First-principles data

Compound	Space group	System	measured	Method	Remark	Result
YbBi2O4Cl	P4/mmm	neutral Cl interstitial, 32-atom cell	-	TPSS	doubtful: the average over energy may be far from the value at the Fermi level itself, and can even change the other way	electronic density of states near the Fermi level (within about 0.4 eV) 0.385 states/eV per atom
Fe₂CoNi₃ intermetallic	#65	-	-	PBEsol	-	mean atomic volume 10.7 Å³/atom
CuMnFe4O8	F-43m	-	-	HSE06	doubtful	maximum site-projected spin moment 4.554 μB
MgCd₂Cl₆ (magnesium cadmium chloride)	#12	sheet, N = 2 layers	-	HSE06+D3	-	ionization potential (IP) 8.90 eV
Pt₅Ni₄Cu intermetallic	#123	-	-	PBEsol+DMFT	-	highest long-lived on-site d-electron moment in the paramagnetic (PM) phase 0.363 μB; largest instantaneous d-shell magnetic moment 1.069 μB; quasiparticle mass enhancement 1.578
B₆N₃P₂As	#156	neutral arsenic vacancy defect, 48-atom cell, chemical potentials of the pure elements	-	r2SCAN	-	formation energy 2.25 eV
CaPt2AlGe	P4/nmm	-	-	PBEsol	-	heat of formation -0.92 eV atom⁻¹
La₂Pt₄NiGa₃ intermetallic	#21	silicon substituting for gallium (5-fold site), 1 out of 9	-	PET-OMat-S (machine-learned potential)	-	substitution energy -0.62 eV
Sc4ZrRh5	P4/mmm	(110) surface, 9.1 Å film	-	r2SCAN	doubtful	electronic density of states near the Fermi level (within about 0.2 eV) 0.572 states/eV per atom
Sr₂ZnIn₂ intermetallic	#12	lithium substituting for zinc, 1 out of 6	-	PBEsol	-	substitution energy 0.20 eV
ordered Cd₀.₇₅Zn₀.₂₅S₀.₂₅Se₀.₇₅	#6	neutral sulfur vacancy defect, 32-atom cell, chemical potentials of the pure elements	-	HSE06	doubtful: it includes the strain energy of another functional's geometry	formation energy 2.93 eV
In₄NPAs₂	#25	germanium substituting for phosphorus, 1 out of 4	-	r²SCAN+rVV10	doubtful: it includes the strain energy of another functional's geometry	substitution energy 1.49 eV
Ag6P2TeS7	Pm	-	-	SCAN+rVV10	doubtful: it includes the strain energy of another functional's geometry	heat of formation -0.23 eV atom⁻¹
Pb₃Sn₂S₅ (lead tin sulfide)	#12	selenium substituting for sulfur (next to 6 Pb), 1 out of 15	-	HSE06	doubtful: the cells may differ in a second way, such as a distortion that only some of them made, so their differences needn't come from the stated change	computed widest DOS gap near the Fermi level E_F 0.359 eV; computed E_gap (HOMO-LUMO) 0.359 eV
Mo₃Si₄ (molybdenum silicide)	#139	neutral molybdenum vacancy defect (14-fold site), 35-site supercell, μ_Si at the Si-rich limit	-	PET-OMAD-S (machine-learned potential)	-	formation energy 2.08 eV
Zr₅SnSb₂ (zirconium tin antimonide)	#15	zinc substituting for tin, 1 out of 4	-	N12	-	electronic density of states near the Fermi level (within about 0.4 eV) 0.792 states/eV per atom
ordered Sc₀.₄In₀.₄Al₀.₂N	#166	neutral indium vacancy defect, 40-atom supercell	-	HSE06	doubtful	total spin moment m_s of the cell 3 μB
Bi₄Sb₂SeTe₈	-	cadmium substituting for antimony in a sheet, 1 out of 4	-	PBEsol	doubtful: the cells may differ in a second way, such as a distortion that only some of them made, so their differences needn't come from the stated change	average distance from the impurity site to the 6 nearest atoms 3.104 Å
V₂Fe₃S₄ (vanadium iron sulfide)	#8	-	-	vdW-DF-cx	-	net magnetic moment μ 0.40 Bohr magnetons per atom
YTaO4	I41md	(100) surface, 10.4 Å film	-	rMS-RPBEl	-	CBM depth below vacuum 3.35 eV
VMoC (vanadium molybdenum carbide)	#156	neutral molybdenum vacancy defect, 27-atom supercell	-	r²SCAN+SOC	-	electronic density of states near the Fermi level (within about 0.4 eV) 0.517 states/eV per atom
CaWO4	I41/amd	-	CaWO4 (I41/a): volume 13.04 Å³/atom (298 K, diffraction)	r²SCAN+rVV10	-	mean atomic volume 14.8 Å³/atom
Ta₁₃Mo₃ intermetallic	#38	-	-	r²SCAN+SOC	-	electronic density of states near the Fermi level (within about 0.4 eV) 1.100 states/eV per atom
MgLaCu₂Ga₂ intermetallic	#164	(101̄0) surface plane, 11.0 Å thick layer	-	MACE-MPA-0 (machine-learned potential)	-	E_surf 1.15 J/m^2